* trigonal PtS₂ [P-3m1, no. 164], sheet, number of layers: 3: PBE+D3(BJ) ionization energy 5.40 eV
* orthorhombic In₂AlAs₂Sb [Imm2, no. 44]: PET-OMAD-S+D3(BJ) (machine-learned potential) formation energy -0.11 eV per atom
* CuAlTe2 [R-3m], (11-20) surface, 7.9 Å film: DFT (PBEsol) average nearest-neighbor distance ⟨dNN⟩ 2.469 angstrom, slab thickness d between the centres of the outermost atoms 9.674 angstrom, smallest interatomic separation 2.409 angstrom
* rhombohedral GaAlAsBi [R3m, no. 160]: DFT (LDA) cell volume per atom 26.4 Å^3/atom
* rhombohedral BiSbSe₂Te [R3m, no. 160], sheet, number of layers: 2: PBE+D3(BJ) average nearest-neighbor distance ⟨dNN⟩ 2.903 angstrom, thickness d from the bottommost to the topmost atom 16.87 angstrom, mean interlayer distance 9.642 angstrom
* monoclinic Ba₂SrTi₃O₉ [Pm, no. 6], neutral vacancy on the Ti sublattice (site 1 of 2), 30-site supercell, all Δμ = 0 relative to the elemental phases: DFT (r2SCAN) defect formation energy 15.79 eV
* monoclinic HfTaSe₄ [P2/m, no. 10]: PBE+D3(BJ) lattice parameter a 6.086 angstrom, b-axis length 3.560 angstrom, cell length c 6.192 angstrom, crystal density 8.357 g/cm^3, average nearest-neighbor distance ⟨dNN⟩ 2.613 angstrom, β angle of the conventional unit cell 90.05 deg
* (11-20) rhombohedral In₄AlAs₅ surface [R3m, no. 160], 4.3 Å thin film: DFT (PBE) specific surface energy 0.37 J/m2
* cubic KRbMn₂F₆ [Fm-3m, no. 225]: DFT (PBE) (remark: not the ground state) cell volume per atom 15.6 Å^3/atom
* trigonal ScIn₂Y₃Al₆N₁₂ [P31m, no. 157]: AM05 calculated band gap 1.83 eV
* (100) monoclinic TiMoGe₂Si₂ surface [C2, no. 5], 6.3 Å thin film: vdW-DF-cx (remark: doubtful: it includes the strain energy of another functional's geometry) specific surface energy 1.95 J/m2
* Al3GaP4 [Cm], (010) surface, 5.8 Å film: PBE0@PBE ionization energy 6.57 eV
* tetragonal SnO, sheet, number of layers: 4: optB88-vdW calculated band gap 0.55 eV; vs experiment: SnO (P4/nmm): optical gap = 4.2 eV (nanostructure, 1 layer, electron energy-loss onset)
* 3C-SiC, As incorporated on the C sublattice, 1/27 substitution: TASK calculated maximum gap around the Fermi energy 1.667 eV, calculated E_gap (HOMO-LUMO) 0.000 eV; vs experiment: undoped SiC (3C, F-43m): band gap = 2.4 eV (indirect)
* trigonal HfTiS₄ [P3m1, no. 156], In incorporated on the Ti sublattice, 1/4 substitution: vdW-DF-cx calculated maximum gap around the Fermi energy 0.397 eV, calculated E_gap (HOMO-LUMO) 0.000 eV
* Ga2PSb [P-4m2], neutral P-on-Sb antisite, under +1% of biaxial strain in the (001) plane, 32-atom cell: HSE06@PBE calculated maximum gap around the Fermi energy 0.774 eV, calculated E_gap (HOMO-LUMO) 0.774 eV
* orthorhombic Nb₂WMo [Cmmm, no. 65]: WC calculated band gap 0.00 eV
* Hg2Al3InTe8 [C2]: DFT (PBEsol) cell volume per atom 32.4 Å^3/atom
* cubic CsRbPtI₆ [F-43m, no. 216]: PET-MAD-S 1.6 (machine-learned potential) formation energy -1.11 eV per atom
* trigonal Hf₂NbCN₂ [P3m1, no. 156], neutral vacancy on the C sublattice, 24 atoms/cell: LAK DOS near EF (about ±0.4 eV) 0.300 states/eV per atom
* (11-20) rhombohedral YAlO₃ surface [R-3c, no. 167], 8.0 Å thin film: DFT (PBE) ionization energy 6.37 eV
* hexagonal Ga₂TeSe [P6₃mc, no. 186], sheet, number of layers: 4: HSE06@PBE (remark: doubtful) ionization energy 5.72 eV
* Zn2SiGeN4 [Pc]: DFT (PBEsol) cell volume per atom 10.8 Å^3/atom
* monoclinic In₅GaP₆ [Pm, no. 6], Cd incorporated on the In sublattice (site 1 of 5), 1/10 substitution: PBEsol+D3(BJ) (remark: doubtful: it includes the strain energy of another functional's geometry) substitution energy E_sub 0.98 eV